Within DFT (PBEsol), hexagonal Pt2Si (under +6.75% shear between [1-100] and [0001]) is found to have a computed bandgap energy of 0.0 eV. Within HSE06 hybrid DFT, AlBiO3 (C2/m) (using the ScBiO3 cell parameters) is found to have an avg. NN distance r_NN of 1.895 Å and a ⟨d⟩ from the Al site to its 6 NNs of 2.041 Å. Within HSE06 hybrid DFT, LuZnPO (R-3m) (+2.4% strain applied along the [0001] axis) is found to have a mean transverse strain ε_trans of -0.446 %. Within r2SCAN meta-GGA, Cd2ZnWO6 (P2_1/c) (under +3% shear between [001] and [010]) is found to have an E_strain of 2.014 meV atom⁻¹ and a shear stress of 1.867 GPa. Y2ScCu9 (R-3m) was studied in SevenNet-0 (machine-learned potential), where its bulk modulus equals 102 GPa. Within PBEsol+DMFT, Ni5Ag4 (I4/m) is found to have a max. long-lived d moment (PM state) of 0.463 Bohr magnetons, a largest unscreened (instantaneous) d-shell local moment of 1.040 Bohr magnetons and a quasiparticle mass enhancement of 3.036. Within r2SCAN meta-GGA, Co2Pd6Ni (Fmmm) (ε_biax = -1.5% in the (001) plane) is found to have a net magnetic moment μ of 0.8 Bohr magnetons per atom. Cu3As2O8 (P-1) was studied in PBEsol+DMFT (remark: not the ground state), where its max. long-lived d moment (PM state) equals 0.900 Bohr magnetons and its largest unscreened (instantaneous) d-shell local moment equals 0.959 Bohr magnetons. Within TASK, Ti2Cr (I4/mmm) (ε_biax = +3% in the (001) plane) is found to have a density of states within about 0.2 eV of the Fermi energy of 1.517 states/eV per atom and an average electron speed at the Fermi level of 2.491 10⁵ m/s. Within PET-OMAD-S (machine-learned potential), RbTlAu2I4 (I222) is found to have a volume of 38 A^3/atom. Within r2SCANh, YBiIn2O6 (P-6m2) is found to have a computed bandgap energy of 2.1 eV. Within revTPSS, palmierite-type Ba3Nb2O8 (ε_biax = +1% in the (0001) plane) (remark: doubtful) is found to have a hole effective mass (harmonic mean over directions) of 3.083 m_0. AgCd2AlSe4 (I-42m) was studied in PET-MAD-S 1.6+D3(BJ) (machine-learned potential) (remark: without LO-TO splitting), where its highest Γ-point phonon frequency equals 350 cm⁻¹. Within HSE06 hybrid DFT, Ru2AgCu3 (Amm2) (+1.5% uniaxial strain along [001]) is found to have a computed bandgap energy of 0.0 eV. Within WC, ScGeIO6 (P312) (remark: doubtful: it relaxed to a cell whose proportions differ from the given one's by over 8%) is found to have a volume of 12 A^3/atom. TiRhPtCu (Pmmm) (P = 6 GPa) was studied in SG4, where its density of states within about 0.2 eV of the Fermi energy equals 0.204 states/eV per atom and its average electron speed at the Fermi level equals 4.189 10⁵ m/s. Within r2SCAN meta-GGA, Ru2CoNiAl4 (P4mm) (on the lattice of Ru2PtNiAl4) is found to have a bulk modulus of 155 GPa. Within DFT (PBEsol), NbVIr10 (C2/m) (using the ZrNbIr10 cell parameters) is found to have a computed bandgap energy of 0.0 eV. Within vdW-DF, stibivanite (Sb2VO5) (C2/c) (AFM stacking of FM (001) layers) is found to have a volume of 17 A^3/atom. In experiments on Sb2VO5 (C2/c), the volume is 14.76 Å³/atom (diffraction). Ge3Si2C (P3m1) (at 6 GPa) was studied in WC, where its density of states within about 0.4 eV of the Fermi energy equals 0.136 states/eV per atom. Within AM05, Nb2VMo (P4/mmm) is found to have a density of states within about 0.2 eV of the Fermi energy of 1.166 states/eV per atom and an average electron speed at the Fermi level of 4.697 10⁵ m/s. Within DFT (PBEsol), HfFeAl5 (P4/mmm) (ε_biax = -3.6% in the (110) plane) (remark: doubtful: the average over energy may be far from the value at the Fermi level itself, and can even change the other way) is found to have a density of states within about 0.2 eV of the Fermi energy of 0.378 states/eV per atom. Within DFT (PBEsol), Ag2Au6GaSb (C2) is found to have a ⟨d⟩ from the Ga site to its 12 NNs of 2.894 Å. HfZrPt2Pd4 (P4/mmm) (ε_biax = +0.8% in the (110) plane) was studied in DFT (PBEsol), where its E_strain equals 1.893 meV atom⁻¹ and its mean in-plane stress (negative in compression) equals 2.406 GPa.